DFT results

AuSbAs2 in I-42d by DFT (PBEsol) => density of states within about 0.2 eV of the Fermi energy 0.235 states/eV per atom, shear modulus (VRH average) 16.67 GPa, Hill-averaged Young's modulus 46.13 GPa, elastic stiffness constant C11 79.71 GPa, elastic stiffness constant C12 60.29 GPa, elastic stiffness constant C13 58.73 GPa
ZrSi2 in Cmcm, at 12 GPa by hybrid DFT (HSE06) => mean atomic volume 15.3 Å3/atom [experiment: ZrSi2 (Cmcm) at ambient pressure: volume = 16.79 Å³/atom (diffraction)]
La4Te3SeS2 in Pm by HSE06+D3(BJ) => theoretical band gap 1.50 eV
A15 Nb3Ge in Pm-3n, +0.75% uniaxial strain along [110] by hybrid DFT (HSE06) => theoretical band gap 0.00 eV [experiment: unstrained Nb3Ge (Pm-3n): band gap = 0 eV (a metal, no gap)]
AlWO4 in Cmmm by r2SCAN+SOC => density of states within about 0.2 eV of the Fermi energy 0.166 states/eV per atom
InGaPoSe2 in Cc by DFT (r2SCAN) => enthalpy of formation -0.57 eV per atom
ordered Hf0.5Ti0.5B2 in Pmmm by hybrid DFT (HSE06) => enthalpy of formation -1.09 eV per atom
RhBiI6 in C2, -1.5% axial strain in the [100] direction by HSE06+D3(BJ) (remark: doubtful: the k-points may have missed a band edge, or a crossing of bands) => theoretical band gap 1.74 eV
Sc4GeO8 in C2/m by MACE-MPA-0 (machine-learned potential) => shear modulus (VRH average) 52.92 GPa, Hill-averaged Young's modulus 137.7 GPa, Voigt-Reuss-Hill Poisson ratio ν_VRH 0.301, longitudinal wave speed c_L in a polycrystal 6.870 km s⁻¹, transverse sound velocity v_t of the polycrystalline aggregate 3.663 km s⁻¹, Debye temperature from elastic constants 527.5 K
Zn2LiNaK2Te4 in C222 by WC => enthalpy of formation -0.78 eV per atom
WTa2Si2 in P4/mbm by hybrid DFT (HSE06) => mean atomic volume 15.1 Å3/atom
CdZnBe2S4 in Pm by DFT (PBEsol) => static relative permittivity 8.8
GaLiC in F-43m by hybrid DFT (HSE06) => theoretical band gap 1.67 eV
Pd5Mn in P-62m by HSEsol (remark: not the ground state) => mean atomic volume 14.6 Å3/atom
Cd2SnGeAs4 in I-4 by DFT (PBEsol) (remark: without LO-TO splitting) => highest Γ-point phonon frequency 249 cm⁻¹
CaMgLi in I4mm by DFT-LDA => theoretical band gap 0.00 eV
SnS2 in Fd-3m by hybrid DFT (HSE06) (remark: without LO-TO splitting) => highest Γ-point phonon frequency 328 cm⁻¹ [experiment: SnS2 (P-3m1): highest zone-centre phonon = 339 cm⁻¹ (single crystal, room-temperature far-infrared reflectivity)]
TiSi4C5 in Cm by HISS+SOC => density of states within about 0.2 eV of the Fermi energy 0.203 states/eV per atom
NiLa2Te in R-3m by DFT (PBEsol) => min. optical phonon freq. at Γ (imag. as negative) 64.66 cm⁻¹
MgZn2O3 in Immm by vdW-DF-cx (remark: doubtful: it includes the strain energy of another functional's geometry) => enthalpy of formation -1.94 eV per atom
Ti2RhN in R-3m by DFT (r2SCAN) => in-plane ρλ product 6.781 10⁻¹⁶ Ω m², c-axis resistivity–mean free path product 17.19 10⁻¹⁶ Ω m²
AlPtTiLi in F-43m by DFT (PBEsol) => static relative permittivity 29.5
PdZr2Sb3 in P-4m2, (001) biaxial strain, ε = -1.5% by DFT (PBEsol) => mean atomic volume 21.5 Å3/atom
ordered Hf0.25Ti0.75O2 in Pm by HSE06+BSE => binding energy E_b of the lowest-energy direct exciton 1.071 eV, lowest dipole-allowed exciton energy 3.762 eV, 589 nm refractive index with excitonic contributions included 2.033
hexagonal Li3Sb in P6_3/mmc by DFT (r2SCAN) (remark: doubtful: the cell isn't fully relaxed) => mean atomic volume 19.7 Å3/atom [experiment: volume = 19.88 Å³/atom (diffraction)]
In2Sc3La2N7 in R3m by DFT (PBEsol) (remark: doubtful) => static relative permittivity 93.2
ordered Si0.5Ge0.5 in Amm2 by DFT (r2SCAN) (remark: without LO-TO splitting) => highest Γ-point phonon frequency 477 cm⁻¹ [experiment: Si0.5Ge0.5 (diamond-type random alloy, Fd-3m): highest zone-centre phonon = 490 cm⁻¹ (film, 300 K, Raman scattering)]
InSbF6 in C2/m, +1.5% shear strain between [100] and [010] by HSE06+BSE => binding energy E_b of the lowest-energy direct exciton 0.955 eV, lowest dipole-allowed exciton energy 3.924 eV, 589 nm refractive index with excitonic contributions included 1.839
As2SSe2 in R-3m, (0001) biaxial strain, ε = -1.5% by vdW-DF-cx => mean atomic volume 21.7 Å3/atom
MnSrAs in P4/nmm by r2SCAN+D3(BJ) (remark: not the ground state; doubtful: it relaxed to a cell whose proportions differ from the given one's by over 8%) => elastic stiffness constant C13 18.29 GPa, elastic stiffness constant C33 13.64 GPa, elastic stiffness constant C44 20.21 GPa, largest atomic spin magnetic moment 4.120 μ_B, Voigt-Reuss-Hill Poisson ratio ν_VRH 0.175, longitudinal wave speed c_L in a polycrystal 3.349 km s⁻¹
RuW in P4/nmm by PBEsol+DMFT => long-time d-shell moment in the paramagnet (maximum over sites) 0.107 μ_B, largest instantaneous d-shell magnetic moment 1.552 μ_B, effective mass enhancement 1.095
ZnCuAs in P6_3mc, (11-20) biaxial strain, ε = +2.4% by DFT (r2SCAN) => density of states within about 0.2 eV of the Fermi energy 0.065 states/eV per atom, strain energy per atom 7.109 meV per atom, mean in-plane stress (negative in compression) 2.577 GPa